Simulation summary

| Crystal | Symmetry | Case | Method | Remark | Average volume per atom [Å³/atom] | expt. |
|---|---|---|---|---|---|---|
| ordered CdSe₀.₅S₀.₂₅Te₀.₂₅ | Pmm2 | +3% uniaxial deformation along [100] | Stillinger-Weber (force field) | - | 28.8 | - |
| ordered Cd₀.₂₅Zn₀.₇₅S₀.₈₇₅Se₀.₁₂₅ | Cm | - | PBEsol+D3(BJ) | - | 20.7 | - |
| Mg₁₀ZnPb | P6̄2m | -0.75% biaxial strain parallel to (0001) | DFT (PBEsol) | - | 21.9 | - |
| 2H-MoTe2 | P63/mmc | -2% biaxial strain in the (0001) plane | DFT-LDA | - | 24.1 | unstrained MoTe2 (P63/mmc): volume 24.96 Å³/atom (diffraction) |
| 4H-ZnS | - | +0.75% biaxial strain parallel to (0001) | DFT (PBEsol) | - | 19.4 | unstrained ZnS (4-layer polytype, P63mc): volume 19.81 Å³/atom (diffraction) |
| Ni₃In₂Bi₂ | C2/m | -2.4% biaxial strain parallel to (010) | MACE-MPA-0 (machine-learned potential) | - | 19.3 | - |
| Ni₂GaAs | Pmn2₁ | - | r2SCAN meta-GGA | - | 13.4 | - |
| InGaAl₂NAs₃ | Amm2 | - | GFN1-xTB (tight binding) | doubtful: it relaxed to a cell whose proportions differ from the given one's by over 8% | 19.5 | - |
| Ni₃Ga₂Sn₂ | Cm | +2% uniaxial deformation along [100] | DFT (PBE) | - | 16.6 | - |
| Cr₃NbN₄ | P4/mmm | - | DFT (PBE) | - | 9.5 | - |
| PtPdSi₂ | Pmc2₁ | - | DFT (PBEsol) | - | 14.8 | - |
| cubic spinel Mn₃O₄ | Fd3̄m | - | PET-OMat-S (machine-learned potential) | - | 11.8 | Mn3O4 (I41/amd): volume 11.21 Å³/atom (diffraction) |
| MgFeF₅ | C2/c | - | PBE+U | - | 12.8 | - |
| wurtzite InN | - | -2.25% biaxial strain parallel to (112̄0) | GFN1-xTB (tight binding) | - | 17.0 | unstrained InN (P63mc): volume 15.39 Å³/atom (diffraction) |
| Cr₃FeSi₄ | R3 | +1.2% biaxial strain parallel to (0001) | MACE-MPA-0 (machine-learned potential) | - | 12.4 | - |
| h-MgO | P63/mmc | +2.25% uniaxial strain along [0001] | AM05 | - | 11.5 | unstrained MgO (Fm-3m): volume 9.35 Å³/atom (300 K, diffraction) |